Calculated properties

formula & symmetry & case & functional & remark & result & experiment \\
\hline
A15 triniobium aluminide & - & Ir on the Al site (Ir$_{Al}$), 1 out of 8 & HSE12 & - & electronic density of states near the Fermi level (within about 0.4 eV) 0.795 states/eV per atom & - \\
cubic MnCo$_{2}$Pb & Fm-3m, No. 225 & - & r2SCAN & - & length of lattice vector a 6.082 Å; crystallographic density D$_{x}$ 11.22 g/cm^3; average distance from each atom to its closest neighbor 2.634 Å; average distance from Pb to its 8 nearest neighbors 2.634 Å & - \\
ZrTiN & C2/m & (010) surface, 6.3 Å film & HSEsol & doubtful: it includes the strain energy of another functional's geometry & E$_{surf}$ 2.53 J m-2 & - \\
orthorhombic BaMgO$_{2}$ & Pnma, No. 62 & (001) face, 18.0 Å thick film & SevenNet-0 (machine-learned potential) & - & E$_{surf}$ 0.76 J m-2 & - \\
tetragonal ScPt$_{2}$Si$_{2}$ & P4/nmm, No. 129 & (100) face, 11.6 Å thick film & HSE06 & - & electronic density of states near the Fermi level (within about 0.2 eV) 0.367 states/eV per atom & - \\
orthorhombic YbPtGe & Pnma, No. 62 & (001) face, 14.9 Å thick film & TM & 4f levels left out & theoretical electronic band gap 0.00 eV & bulk YbPtGe (Pnma): band gap = 0 eV (a metal, no gap) \\
ZrRuI6 & P31m & Y substituting for Zr, 1 in 6 & LDA & doubtful: it includes the strain energy of another functional's geometry & substitution energy -0.76 eV & - \\
monoclinic PdAu$_{4}$In & C2/m, No. 12 & - & HSE06 & - & electronic density of states near the Fermi level (within about 0.4 eV) 0.259 states/eV per atom & - \\
tetragonal ordered Mg$_{0.5}$Hg$_{0.5}$Se & I-42d, No. 122 & (110) face, 6.4 Å thick film & PBEsol & - & theoretical lowest direct band-gap energy E$_{dir}$ 1.579 eV & - \\
cubic barium hexafluorosilicate & Fm-3m, No. 225 & - & HSE06 & - & volume per atom 19.7 Å³/atom & BaSiF6 (R-3m): volume = 13.08 Å³/atom (diffraction) \\
monoclinic Ba$_{2}$Cu$_{2}$Cd$_{2}$S$_{5}$ & C2/m, No. 12 & (100) face, 6.6 Å thick film & BEEF-vdW & doubtful: it includes the strain energy of another functional's geometry & E$_{surf}$ 0.53 J m-2 & - \\
Sc5AgSe4S4 & Imm2 & - & SCAN0 & - & theoretical electronic band gap 3.17 eV & - \\
tetragonal HfTaAg & P4/nmm, No. 129 & (110) face, 14.4 Å thick film & PBEsol & - & WF 4.50 eV & - \\
triclinic Ti$_{3}$Se$_{5}$ & P-1, No. 2 & P on the Se site (P$_{Se}$) (site 3 of 5), 1 out of 20 & BEEF-vdW & doubtful: it includes the strain energy of another functional's geometry & substitution energy 0.80 eV & - \\
tetragonal TaPt & P4/mmm, No. 123 & (110) face, 9.9 Å thick film & r²SCAN+SOC & - & WF 4.55 eV & - \\
Nb$_{4}$W$_{3}$ & - & (0001) surface slab, ~13 Å thick ({111} of the parent cubic lattice), outermost W replaced by Mo & r2SCAN & doubtful & electronic density of states near the Fermi level (within about 0.2 eV) 0.798 states/eV per atom & - \\